Computed values

potassium phosphide (P6$_{3}$/mmc, no. 194) by TPSSh → cell volume per atom 36 Å3/atom
NaAcSbH (P-6m2), +1% uniaxial strain along [0001] by rVV10 → theoretical smallest direct gap 0.765 eV
ScBN2 (P2/m) by PET-OMat-S (machine-learned potential) → formation energy -0.5 eV per atom
Ag$_{4}$Br$_{2}$I$_{3}$Cl$_{3}$ (Cm, no. 8) by r²SCAN+D3(BJ) → formation energy -0.5 eV per atom
BeCa2O3 (Imm2) by r²SCAN+D3(BJ)-ATM → conduction-band effective mass 0.91 m0
ScIn$_{2}$S$_{4}$Br (C2/m, no. 12), on the lattice of ScBi2S4Br by DFT-PBEsol (remark: doubtful: it relaxed to a cell whose proportions differ from the given one's by over 8%) → DOS near E$_{F}$ (about ±0.2 eV) 0.129 states/eV per atom
rock-salt SrSe (Fm-3m), -1.2% biaxial strain in the (001) plane by DFT-r2SCAN → theoretical smallest direct gap 3.176 eV; vs experimental value: unstrained SrSe (Fm-3m): smallest direct gap = 4.47 eV (single crystal, optical spectra)
K$_{6}$Hg$_{3}$O (C2/m, no. 12), at 1 GPa by SevenNet-l3i5 (machine-learned potential) → cell volume per atom 36 Å3/atom
CrTiSi$_{3}$C$_{5}$ (P3m1, no. 156), -1% biaxial strain in the (0001) plane by DFT (LDA) → magnetic moment 0.2 μB per atom
Mg2CdO3 (P-3m1) by HSE06+BSE → BSE refractive index at 589 nm 2.066
GaAl$_{5}$PAs$_{5}$ (P3m1, no. 156), -1.2% biaxial strain in the (0001) plane by DFT-r2SCAN → relative change in the (0001) interplanar spacing 0.516 %
Ag$_{2}$CdSiS$_{4}$ (Pmn2$_{1}$, no. 31), +3.6% shear strain between [010] and [100] by DFT-r2SCAN → theoretical energy band gap 1.5 eV; vs experimental value: unstrained Ag2CdSiS4 (Pmn21): band gap = 2.56 eV (powder, diffuse reflectance)